Computed values

monoclinic FeNiPdPt in P2/m was studied in HISS, where its volume equals 14.2 Å³/atom.
Within MEAM (force field), monoclinic Fe2Mn in C2/m (-1.5% axial strain in the [010] direction) is found to have a volume of 12.0 Å³/atom.
orthorhombic IrB2 (iridium diboride) in Pmmn (at 10 GPa) was studied in PET-OMat-S (machine-learned potential), where its volume equals 9.2 Å³/atom.
Within EAM (force field), orthorhombic Ag5Co6Ta in Cmmm (remark: doubtful: it relaxed to a cell whose proportions differ from the given one's by over 8%) is found to have a volume of 14.3 Å³/atom.
monoclinic Ba3Ge2Zn4 in C2/m was studied in PET-MAD-S 1.6 (machine-learned potential), where its volume equals 27.8 Å³/atom.
Within r2SCAN meta-GGA, monoclinic Cu2GeSc2Se8Si in C2 is found to have a volume of 25.9 Å³/atom.
Within MACE-MPA-0 (machine-learned potential), cubic Mo7Ru in Im-3m is found to have a volume of 15.4 Å³/atom.
Within PET-OMAD-S (machine-learned potential), rhombohedral Ba2O6SbTl in R-3 is found to have a volume of 14.9 Å³/atom.
Within r2SCAN meta-GGA, tetragonal CaO2 (calcium dioxide) in I41/amd is found to have a volume of 16.8 Å³/atom.
Within rev-vdW-DF2, HgBr2 in Cmc21 is found to have a volume of 32.6 Å³/atom. As measured, it has a volume of 32.73 Å³/atom (diffraction).
Al7P5As2 in I-4m2 was studied in r2SCAN meta-GGA, where its volume equals 21.1 Å³/atom.
fcc cobalt metal (-3% axial strain in the [001] direction) was studied in EAM (force field), where its volume equals 11.2 Å³/atom. Measurements on unstrained Co (Fm-3m) find a volume of 11.17 Å³/atom (diffraction).
triclinic C4H5BrN2O in P-1 was studied in PET-OMat-S+D3(BJ) (machine-learned potential), where its volume equals 10.9 Å³/atom. In experiments on it, the volume is 11.53 Å³/atom (293 K, diffraction).
trigonal Bi4InSe7 in P-3m1 was studied in GFN1-xTB (tight binding), where its volume equals 25.4 Å³/atom.
LiHTe in Pmc21 was studied in WC, where its volume equals 22.4 Å³/atom.
tetragonal AsPd5Pt in P4/mmm (-0.75% (001) biaxial strain) was studied in MACE-MPA-0 (machine-learned potential), where its volume equals 15.9 Å³/atom.